First-principles data

At the RPA@r2SCAN level, PS₂ (P3̄m1) shows a ΔEf of -0.05 eV/atom.

According to LAK, Co2ZrSi2 (I4/mmm) (remark: doubtful: it includes the strain energy of another functional's geometry) has a ΔEf of -0.59 eV/atom.

At the DFT-r2SCAN level, NbFe₂B₄ (Immm) (remark: doubtful: it includes the strain energy of another functional's geometry) shows a ΔEf of -0.43 eV/atom.

At the r2SCAN+rVV10 level, CoNi₄Si₁₀ (C2/m) (remark: doubtful: it includes the strain energy of another functional's geometry) shows a ΔEf of -0.41 eV/atom.

According to DFT-r2SCAN, In₂Ga₂Bi₂AsSb (C2) has a ΔEf of -0.16 eV/atom.

According to SG4, MgGa2SiAs4 (Aem2) has a ΔEf of -0.22 eV/atom.

In the lab, MgTi2O5 (Cmcm) shows a formation enthalpy of -2509 kJ/mol (298 K, NIST-JANAF thermochemical tables). According to DFT-HSE06, karrooite (MgTi₂O₅) (Cmcm) has a ΔEf of -3.20 eV/atom.

At the DFT (LDA) level, BaAlCuS₃ (Cmcm) shows a ΔEf of -1.41 eV/atom.

At the PET-OMat-S (machine-learned potential) level, RuSnPb (Ima2) shows a ΔEf of 0.08 eV/atom.

According to DFT-r2SCAN, HfMn₂Sb₂ (I4/mmm) has a ΔEf of -0.04 eV/atom.

At the optB88-vdW level, MgIn₂AlSn₂ (Ibam) (remark: doubtful: it includes the strain energy of another functional's geometry) shows a ΔEf of 0.00 eV/atom.

At the DFT (LDA) level, MnFe₂Ni₅ (Cmmm) (remark: doubtful: it includes the strain energy of another functional's geometry) shows a ΔEf of 0.02 eV/atom.

At the DFT-HSE06 level, BaMg₃O₄ (Cmmm) (remark: doubtful: it includes the strain energy of another functional's geometry) shows a ΔEf of -2.37 eV/atom.

At the PET-OMat-S (machine-learned potential) level, RuCo3Si8 (Cmmm) shows a ΔEf of -0.39 eV/atom.

According to vdW-DF-cx, Sc2NiCu2 (I4/mmm) (remark: doubtful: it includes the strain energy of another functional's geometry) has a ΔEf of -0.36 eV/atom.

According to PET-OMat-S (machine-learned potential), MnFeCoNi (R3m) has a ΔEf of 0.05 eV/atom.

At the DFT (LDA) level, PtTeO (P4/mmm) (remark: doubtful: it includes the strain energy of another functional's geometry) shows a ΔEf of -0.12 eV/atom.

At the rev-vdW-DF2 level, Pb4Se3Te (P4mm) shows a ΔEf of -0.51 eV/atom.

At the PET-OMAD-S+D3(BJ) (machine-learned potential) level, Mo₂SSe₃ (P2₁/m) shows a ΔEf of -0.79 eV/atom.

According to HSE06+D3(BJ), Mo₃Se₂Te₄ (P3m1) (remark: doubtful: it includes the strain energy of another functional's geometry) has a ΔEf of -0.41 eV/atom.

According to DFT-PBEsol, Cd4SnSe5 (I-4) has a ΔEf of -0.45 eV/atom.

Experimentally, ZrO2 (phase not stated) has a formation enthalpy of -1090 kJ/mol. According to DFT-r2SCAN, rutile-type ZrO₂ has a ΔEf of -3.74 eV/atom.

According to PET-OMat-S (machine-learned potential), Ba₂Pd₆GaAs (R3̄m) has a ΔEf of -0.64 eV/atom.

According to DFT (LDA), LaRuSnSi (P2₁/m) (remark: doubtful: it includes the strain energy of another functional's geometry) has a ΔEf of -0.79 eV/atom.

At the DFT (LDA) level, Ti₃NbSi₂ (Cmmm) (remark: doubtful: it includes the strain energy of another functional's geometry) shows a ΔEf of -0.72 eV/atom.

At the SG4 level, Pt₅CdSi (P4/mmm) shows a ΔEf of -0.42 eV/atom.

According to DFT-r2SCAN, MnIn (P4/mmm) has a ΔEf of 0.00 eV/atom.

According to DFT-PBEsol, Zr₅FeZn₄ (P4/mmm) has a ΔEf of -0.28 eV/atom.

According to DFT-r2SCAN, Zn3Hg3S4Te2 (P3m1) has a ΔEf of -0.41 eV/atom.

According to PET-OMAD-S (machine-learned potential), NbWB₂ (P1) (P1 order with 55% unlike pairs) has a ΔEf of -0.65 eV/atom.

At the MS0 level, Ba₂Hf₁₃O₂₂ (Cmce) (remark: doubtful: it includes the strain energy of another functional's geometry) shows a ΔEf of -3.14 eV/atom.

At the DFT-PBEsol level, Cd2Si2Sb3P (C2) shows a ΔEf of 0.03 eV/atom.